Computed values

platinum disulfide (P-3m1), nanosheet, 4 layers / MS2 / calculated minimum direct band gap 1.207 eV
rock-salt CsF (Fm-3m), (110) surface, 17.1 Å film / RPBE / calculated minimum direct band gap 4.165 eV
Mg3P2 (Pn-3m), (111) surface, 13.8 Å film / DFT-PBE / calculated minimum direct band gap 1.304 eV; vs expt.: bulk Mg3P2 (Ia-3): band gap = 1.6 eV (approximate value)
ordered Ba0.5Sr0.5PtSb3 (110) (Amm2), 5.3 Å film / DFT-PBE (remark: doubtful: the gap is so narrow that the bands may be crossed or inverted) / calculated minimum direct band gap 0.047 eV
B1 aluminum nitride / LAK / calculated minimum direct band gap 7.007 eV; vs expt.: AlN (F-43m): smallest direct gap = 5.93 eV (film, spectroscopic ellipsometry)
Ge2N2O (Imm2) / hybrid DFT (HSE06) / calculated minimum direct band gap 4.237 eV
GeBrI (P3m1), nanosheet, 2 layers / rev-vdW-DF2 / calculated minimum direct band gap 2.201 eV
AgTlSe (Pnma), (010) surface, 9.4 Å film / HSE06@PBE / calculated minimum direct band gap 1.885 eV
In3GaTe2Se2 (Cm), sheet, 1 layer / hybrid DFT (HSE06) / calculated minimum direct band gap 1.994 eV
CuPt-ordered InSb0.5As0.5 (11-20) (R3m), 8.9 Å film / DFT (LDA) / calculated minimum direct band gap 0.655 eV; vs expt.: InSb0.5As0.5 (alloy, zinc blende, F-43m): band gap = 0.11 eV (film, 5 K, magneto-infrared transmission)
LiPbOI (C2/m), (010) surface, 10.1 Å film / DFT-PBEsol / calculated minimum direct band gap 2.573 eV
wurtzite boron phosphide (11-20), 8.0 Å film / DFT-PBEsol / calculated minimum direct band gap 1.593 eV; vs expt.: BP (F-43m): smallest direct gap = 4.25 eV (film, photo- and electroreflectance)